Simulation summary

formula & symmetry & case & expt. & theory & mean atomic volume [Å³ per atom] \\
\hline
Ba₄FeTaO₈ & Cmmm, No. 65 & - & - & r2SCAN & 15.8 \\
Mg₂₃HgZn₈Te₃₂ & P4̄2m, No. 111 & - & - & HSEsol & 31.9 \\
Ni₂V₈O₁₅ & C2/c, No. 15 & - & - & r2SCAN+U & 9.9 \\
TbCuGe & P6₃mc, No. 186 & - & - & r2SCAN & 19.1 \\
V₁₅SbSi₈O₅₆ & R3, No. 146 & - & - & r2SCAN & 13.5 \\
Mg₈Hg₃CdS₁₂ & P1, No. 1 & - & - & r2SCANh & 23.5 \\
Pd₂Cu & I4/mmm, No. 139 & - & - & r2SCAN & 13.8 \\
Pd₁₃Ga₅ & C2/m, No. 12 & - & - & r2SCAN & 14.7 \\
KInTe₂ & I4/mcm, No. 140 & - & volume 33.53 Å³/atom (diffraction) & r2SCAN+rVV10 & 34.0 \\
Ag₂S₂O₇ & P1̄, No. 2 & - & - & r2SCAN & 12.9 \\
MnTaO4 & P-1 & - & - & HSE06 & 11.0 \\
Li₃Pd₃Be₂ & P6̄2m, No. 189 & - & - & r2SCAN & 12.5 \\
In31OsTe16S32 & Cm & - & - & r2SCAN+rVV10 & 30.7 \\
Fe₃AlSi₂ & P3̄m1, No. 164 & - & - & r2SCAN & 10.5 \\
inverse spinel MgIn₂O₄ & Imma, No. 74 & - & - & r2SCAN & 12.5 \\
Zr₃O & P6₃22, No. 182 & spin polarization neglected & Zr3O (R-3c): volume 17.83 Å³/atom (diffraction) & r2SCAN & 18.0 \\